formula	space group	case	theory	remark	result	lab value
La3BiO7	Cmcm, no. 63	Ca substitutional on La (7-fold site), substitution level 1/12	PBEsol	doubtful	total spin magnetic moment of the cell 0.488 μ_B; highest spin moment of any atom 0.301 μ_B	-
HfCoSi	P4/nmm, no. 129	neutral Si self-interstitial, supercell of 24 atoms	r2SCAN	-	maximum displacement of a host atom from its unrelaxed position 0.283 Å	-
La2PdAgGe2	P-6m2	(11-20) surface, 8.8 Å film	r2SCAN	-	surface energy 1.22 J/m²	-
Ba2Ti6O13	C2/m	Lu substituting for Ti (site 3 of 3), 1 in 12	PBEsol	-	substitution energy -0.69 eV	-
KO	Cmce	(110) surface, 7.2 Å film	HISS	-	theoretical energy band gap 3.10 eV	-
Ca3MnNiO6	R-3c, no. 167	-	PBEsol	not the ground state	highest spin moment of any atom 2.417 μ_B	ordered moment = 2.2 μB (for Mn, neutron powder diffraction)
MgHfAs2	R3m, no. 160	(11-20) slab, 3.8 Å thick layer	PBEsol	-	surface energy 0.82 J/m²	-
InGa3Se3S	Pm, no. 6	-	HSE06+D3	-	theoretical energy band gap 1.81 eV	-
CdSn3O4	P21/m	neutral Cd-on-Sn antisite (site 2 of 3), 32-atom cell, from the pure elements	MACE-MPA-0 (machine-learned potential)	doubtful: it includes the strain energy of another functional's geometry	defect formation energy 1.47 eV	-
SrCa2As2	P-3m1, no. 164	Bi substitutional on Ca, substitution level 1/12	r2SCAN	-	substitution energy 2.73 eV	-
La2Pd2Cu	C2/m, no. 12	Ag substitutional on Cu, substitution level 1/6	HSE06	-	density of states N(E) averaged over approximately E_F ± 0.4 eV 0.584 states/eV per atom	-
Ra2SrPtO6	Fm-3m, no. 225	(110) slab, 12.1 Å thick layer	r2SCAN	-	density of states N(E) averaged over approximately E_F ± 0.2 eV 1.012 states/eV per atom	-
Ti3MoRh2	P-3m1	-	PET-OMat-S (machine-learned potential)	-	softest optical mode frequency at q = 0 (negative if unstable) 97.95 cm^-1	-
Cu10Sn3	P63/m, no. 176	As substitutional on Sn, substitution level 1/6	PBEsol	-	density of states N(E) averaged over approximately E_F ± 0.4 eV 0.248 states/eV per atom	-
Ta5Ti3C8	C222, no. 21	Mg substitutional on Ti (site 2 of 2), substitution level 1/6	PBEsol	-	density of states N(E) averaged over approximately E_F ± 0.4 eV 0.273 states/eV per atom	-
vanadium diselenide	P-6m2, no. 187	2D sheet, layer count 1	HSE06+D3	-	magnetic moment per atom 0.33 μB/atom	-